Simulation summary

We ran r2SCAN meta-GGA on RuCoNiAl<sub>3</sub> (P4mm) ((110) plane strained biaxially by -1%) and found that its softest optical mode frequency at q = 0 (negative if unstable) is 142.4 cm-1. When NbNiSn (F-43m) is calculated with r2SCAN meta-GGA, the softest optical mode frequency at q = 0 (negative if unstable) is 192.3 cm-1. We ran r2SCAN meta-GGA on MgAuZn<sub>2</sub>Se<sub>4</sub> (I-42m) ((001) plane strained biaxially by +2.4%) and found that its average volume per atom is 24.6 A^3/atom. When CsYMgSe<sub>3</sub> (Cmcm) is calculated with vdW-DF3-opt2, the m<sub>h</sub>* (harmonic average over directions) is 0.552 m_0. When CrGe (P213) (+0.5% biaxial strain in the (001) plane) is calculated with HISS, the calculated energy gap is 0.00 eV. We ran PET-OMat-S (machine-learned potential) on In<sub>3</sub>Al<sub>4</sub>Sb<sub>7</sub> (R3m) and found that its elastic modulus C<sub>44</sub> is 19.93 GPa, its isotropic Poisson ratio (VRH) is 0.285, its hardness (Vickers, empirical estimate) is 3.354 GPa, its longitudinal wave velocity of the polycrystalline aggregate is 3.959 km/s, its aggregate shear-wave velocity V<sub>S</sub> is 2.170 km/s and its elastic Debye temperature θ<sub>D</sub> is 225.0 K. We ran HISS on 2H-InAs (+2% uniaxial deformation along [11-20]) and found that its calculated minimum direct energy gap is 0.760 eV, its E(ε) − E(0) is 3.051 meV atom⁻¹ and its uniaxial normal stress (compression negative) is 1.753 GPa. Experimentally, InAs (wurtzite, P63mc) has a band gap of 0.48 eV (nanostructure, 10 K, polarized photocurrent spectroscopy). We ran HSE06 hybrid DFT on SrZnAsH (P3m1) and found that its average volume per atom is 18.7 A^3/atom. When LaGaOSe2 (Aem2) is calculated with SevenNet-0+D3(BJ) (machine-learned potential), the softest optical mode frequency at q = 0 (negative if unstable) is -104.1 cm-1. When SnCuGe (F-43m) is calculated with DFT (PBEsol), the softest optical mode frequency at q = 0 (negative if unstable) is 119.8 cm-1. We ran r2SCAN meta-GGA on Pb2O3 (P21/c) (+3% uniaxial strain along [100], other dimensions held) and found that its E(ε) − E(0) is 5.897 meV atom⁻¹ and its uniaxial normal stress (compression negative) is 3.892 GPa. When CoPt2Cu (P4/mmm) is calculated with EAM (force field), the bulk modulus is 214 GPa.